DFT results

Within r²SCAN+rVV10, Ta$_{2}$Pd$_{3}$Se$_{8}$ (tantalum palladium selenide) (space group Pbam) is found to have a total magnetic moment per atom of 0.00 Bohr magnetons per atom.
Hf$_{7}$WN$_{8}$ (hafnium tungsten nitride) (space group Fm$\bar{3}$m) was studied in r²SCAN+rVV10, where its shear modulus equals 166 GPa and its tensile modulus equals 419 GPa.
Within PBEsol, the (20$\bar{1}$) facet of Nb$_{2}$VC$_{2}$ (niobium vanadium carbide) (space group C2/m) is found to have a surface energy of 2.25 J m⁻².
Within r2SCAN, Ba$_{8}$Sr$_{7}$ZrO$_{4}$(O$_{2}$)$_{14}$ (space group P1) is found to have a formation enthalpy of -2.11 eV atom⁻¹.
Ca$_{3}$Zr$_{2}$O$_{7}$ (calcium zirconium oxide) (space group Cmc2$_{1}$) was studied in r²SCAN+rVV10, where its shear modulus equals 74 GPa and its tensile modulus equals 190 GPa.
Within r2SCAN, the Ce-Cu-In compound CeCuIn (space group P$\bar{6}$2m) (remark: the magnetic order is undecided) is found to have a total magnetic moment per atom of 0.43 Bohr magnetons per atom.
The (01$\bar{1}$2) facet of Mg-Ir-Cu compound Mg$_{2}$IrCu$_{3}$ (space group R$\bar{3}$m) was studied in PBEsol, where its E$_{vac}$ − E$_{F}$ equals 4.14 eV.
The (0001) surface of PtTe2 (space group P-3m1) was studied in BEEF-vdW, on RPBE's structures, where its energy of adsorption E$_{ad}$ of oxygen at the BEEF-vdW level equals 2.07 eV, its BEEF-vdW adsorption energy of OOH equals 4.28 eV and its BEEF-vdW adsorption energy difference E$_{ads}$(O) − E$_{ads}$(OOH) equals -2.21 eV.
the Hf-V-Ga compound HfVGa (space group I4/mmm) was studied in r²SCAN+rVV10, where its elongation of the equilibrium crystal shape equals 1, its degree of flatness of the equilibrium particle shape equals 1.1, its ⟨γ⟩_Wulff equals 2.301 J m⁻², its energy of formation of a 5 nm nanocrystal equals -0.126 eV atom⁻¹ and its sphericity Ψ of the equilibrium particle shape equals 0.94.
Ni incorporated on the Si sublattice (NiSi) in MgCdSi$_{2}$As$_{4}$ (space group I$\bar{4}$) was studied in the study of a defect (r²SCAN, against HSE06's band edges), where its defect formation energy for a midgap Fermi level, minimized over the allowed atomic chemical potentials equals 1.76 eV and its mid-gap defect formation energy minimised over sites and allowed chemical potentials equals 1.76 eV.
The (22-1) surface of Hf5N2 (space group C2/c) was studied in r2SCAN, where its E$_{vac}$ − E$_{F}$ equals 3.98 eV.
Within evGW0 from r²SCAN, SiSe (space group Cmc2$_{1}$) is found to have an evGW0 direct band gap of 1.54 eV.
Mg$_{3}$SeS$_{2}$ (space group Cc) was studied in r²SCAN+rVV10, where its crystallographic density D$_{x}$ equals 2.53 g/cm3, its decomposition energy ΔE$_{d}$ (compound minus competing phases) equals 50 meV atom⁻¹ and its cohesive energy equals 3.96 eV atom⁻¹.
Te (space group I4/mmm) was studied in r²SCAN+D4, where its volume equals 35.1 Å^3/atom. Measurements on Te (P3121) find a volume of 33.99 Å³/atom (diffraction).
An interstitial Ni atom (Ni$_{i}$) in InAlP$_{2}$ (indium aluminum phosphide) (space group P$\bar{4}$m2) was studied in r²SCAN, against HSE06's band edges, where its donor ionization energy equals 1.56 eV and its energy separation between the deepest defect level and the nearest band edge equals 0.71 eV.
Within r²SCAN+rVV10, Nb3Zn3N (space group Fd-3m) is found to have a formation enthalpy of -0.64 eV atom⁻¹.
Within r2SCAN, InMo$_{3}$S$_{3}$ (indium molybdenum sulfide) (space group P6$_{3}$/m) is found to have a volume of 20.8 Å^3/atom.
Within band alignment in G0W0 (on r²SCAN's bands), the (110) facet of Ga$_{4}$SnSb$_{2}$Te (space group I$\bar{4}$2m) is found to have a G0W0 ionization potential of 5.14 eV and a one-shot GW electron affinity at the most stable facet of 4.41 eV.
PtSnO$_{4}$ (platinum tin oxide) (space group Cmmm) was studied in HSE06, where its formation enthalpy equals -1.07 eV atom⁻¹.
Within a search for hops corrected in HSE06 (with a learned potential, which alone relaxed some or all structures), pyrochlore La$_{2}$Sn$_{2}$O$_{7}$ (ion: H, by: interstitial, directions: 3) is found to have a HSE06-calculated migration energy E$_{m}$ for 3D diffusion of H_i of 0.729 eV.
Within r2SCAN, the La-Pd-Zn compound LaPd$_{2}$Zn$_{2}$ (space group I4/mmm) is found to have a total magnetic moment per atom of 0.00 Bohr magnetons per atom.
Sr$_{2}$CuSi (strontium copper silicide) (space group R3m) was studied in r²SCAN+rVV10, where its formation enthalpy equals -0.34 eV atom⁻¹.
Cu2MnSe4 (space group Imma) was studied in r2SCAN, where its volume equals 19.8 Å^3/atom.
Within an optimally tuned hybrid with spin-orbit coupling, MgHfO3 (space group R3c) is found to have a theoretical energy gap of 7.92 eV.